Simulation summary

At the HSE06 hybrid DFT level, the (010) surface of YSc2AlN4 (Cm) (7.9 Å film) shows a calculated band gap of 1.3 eV.
According to DFT-LDA, a nanosheet of CdSiS3 (P3m1, #156) (2L) (remark: doubtful: it includes the strain energy of another functional's geometry) has a cleavage energy Ecl of 0.3 J m⁻².
According to PBEsol+D3(BJ), Tl4KCs3O4 (P1, #1) (remark: doubtful: it includes the strain energy of another functional's geometry) has a formation enthalpy of -1.0 eV/atom.
According to DFT (PBE), a (0001)-oriented SnO2 surface (P3121, #152) (film thickness 6.4 Å) has a CBM depth below vacuum of 6.6 eV. Experiment gives SnO2 (P42/mnm) an electron affinity of 4.45 eV.
At the LAK level, B1 ScN shows a calculated lowest direct bandgap of 1.515 eV. As measured, ScN (Fm-3m) has a smallest direct gap of 2.1 eV (rock-salt).
According to DFT (PBE), a (110)-oriented ordered Sc0.8Al0.2N surface (I4/mmm, #139) (film thickness 6.7 Å) has a calculated lowest direct bandgap of 0.533 eV.
According to DFT (PBEsol), FeTi2S2Se2 (C2/m) (remark: without LO-TO splitting) has a highest phonon wavenumber at q = 0 (without LO–TO splitting) of 360 cm^-1.
At the HSE06@PBE level, a (11-20)-oriented wurtzite ZnS surface (P63mc, #186) (film thickness 3.8 Å) shows a calculated lowest direct bandgap of 4.233 eV. As measured, bulk ZnS (P63mc) has a band gap of 3.87 eV.
At the DFT (PBE) level, a neutral missing Ti atom (v_Ti) (next to 10 Al and 2 Ti) in Al7PtTi4 (Pmmm, #47) (pure-element reservoirs, 24-atom supercell) shows a defect formation energy of 2.0 eV.
According to r2SCAN meta-GGA, a neutral Zr-on-Hf antisite defect (Zr_Hf) (next to 2 S and 4 Se) in a sheet of ZrHf2S3Se3 (27 atoms per supercell) has an IP of 6.1 eV.
According to DFT (PBEsol), GaPt (C2, #5) has a V/N of 17 A^3/atom.
At the PET-OMAD-S (machine-learned potential) level, TiZr2Hf3C3N3 (P31m, #157) shows a formation enthalpy of -1.3 eV/atom.
According to r2SCAN meta-GGA, C substituting for N in rock-salt TiN (Fm-3m) (1 in 16) (remark: doubtful) has an energy of substitution of 1.5 eV.
At the PBE+D3(BJ) level, a (0001)-oriented α-quartz SiO2 surface (film thickness 12.7 Å) (remark: doubtful: it includes the strain energy of another functional's geometry) shows a specific surface energy of 2.4 J m⁻². When SiO2 (quartz, P3121) is measured, the mean surface energy is 0.78 J/m² (powder).
At the DFT (PBE) level, a neutral Sc vacancy (site 2 of 2) in Sc2In2AlN5 (Imm2) (30-atom cell) (remark: doubtful: the moment doesn't fit the electron count, so bands are partly filled on this k-mesh) shows a total spin magnetic moment of the cell of 2.728 μ_B and a maximum spin magnetic moment on a single atom of 0.390 μ_B.
According to DFT-LDA, Ag4Na4Se2TeS (I4mm, #107) has a V/N of 21 A^3/atom.
According to r2SCAN meta-GGA, an Al-on-Zn substitution (Al_Zn) (next to 5 Pt and 1 Zn) in Zn3Pt3Ge2 (Pm, #6) (1/12 substitution) (remark: doubtful: it includes the strain energy of another functional's geometry) has an energy of substitution of -0.9 eV.
According to DFT (PBEsol), a (111)-oriented ZnAl3 surface (Pm-3m, #221) (film thickness 13.9 Å) (remark: doubtful) has a density of states within about 0.2 eV of the Fermi energy of 0.340 states/eV per atom.
At the DFT (PBE) level, a (100)-oriented costibite CoSbS surface (film thickness 5.4 Å) shows a density of states within about 0.2 eV of the Fermi energy of 0.603 states/eV per atom, a spin polarisation in the vicinity of the Fermi level of -21.83 % and a maximum spin magnetic moment on a single atom of 0.757 μ_B.
According to DFT (PBE), a (11-20)-oriented NiPd surface (R-3m, #166) (film thickness 6.6 Å) has a density of states within about 0.2 eV of the Fermi energy of 1.572 states/eV per atom, a spin polarisation in the vicinity of the Fermi level of -77.43 % and a maximum spin magnetic moment on a single atom of 0.907 μ_B.
According to DFT (PBE), a (010)-oriented Ta2O5 surface (Pmmn, #59) (film thickness 6.6 Å) has a CBM depth below vacuum of 3.6 eV. Experimentally, Ta2O5 (phase not stated) has an electron affinity of 3.3 eV.
At the PET-MAD-S 1.6 (machine-learned potential) level, Mo4W3 (C2/m, #12) shows a lowest optical phonon frequency at Γ (imaginary shown as negative) of 133.6 cm^-1.
According to DFT (PBEsol), a (11-20)-oriented CuAl surface (R-3m, #166) (film thickness 4.1 Å) (remark: doubtful) has a density of states within about 0.2 eV of the Fermi energy of 0.613 states/eV per atom.
At the r²SCAN+rVV10 level, a nanosheet of 2H-WSSe (1L) (remark: doubtful) shows a CBM depth below vacuum of 4.0 eV.
At the DFT (PBE) level, a (100)-oriented PtTiSi2 surface (Pmn21, #31) (film thickness 3.6 Å) shows a specific surface energy of 1.4 J m⁻².
According to DFT (PBEsol), Ba2CaNBi (P4/mmm, #123) has a highest phonon frequency at q = 0 for the cell used in the calculation of 181.7 cm^-1.
According to r2SCAN meta-GGA, BN (Fmm2, #42) (remark: doubtful: it includes the strain energy of another functional's geometry) has a formation enthalpy of -1.4 eV/atom. Measurements on BN (hexagonal, P63/mmc) find a formation enthalpy of -60.2 kcal/mol (298 K, fluorine combustion calorimetry).
At the PBE+D3(BJ) level, a nanosheet of SnSb2Se2Te2 (R3m, #160) (2L) shows a mean NN distance of 2.930 Å, a geometric thickness (center to center of the outermost atoms) of 23.89 Å and an average interlayer distance d of 13.31 Å.
According to HSE06@PBE, ordered Sn0.25Si0.75C (P3m1, #156) has a calculated largest energy gap near the Fermi level of 1.953 eV and a calculated energy separation between the highest filled and lowest empty states of 1.953 eV.
According to r2SCAN meta-GGA, an In-on-Cd substitution (In_Cd) in zinc-blende CdO (1/16 substitution) (remark: doubtful: it includes the strain energy of another functional's geometry) has an energy of substitution of -1.5 eV.
According to DFT (PBE), a (100)-oriented ordered In0.5Ga0.5N surface (Pmn21, #31) (film thickness 5.1 Å) has a calculated band gap of 0.5 eV. In experiments on In0.5Ga0.5N (alloy, wurtzite, P63mc), the band gap is 1.75 eV (film, 295 K, optical absorption).
According to DFT-LDA, a (001)-oriented FeB surface (Pnma, #62) (film thickness 3.9 Å) has a mean NN distance of 1.848 Å, a slab thickness d between the centres of the outermost atoms of 2.818 Å and a smallest interatomic separation of 1.669 Å.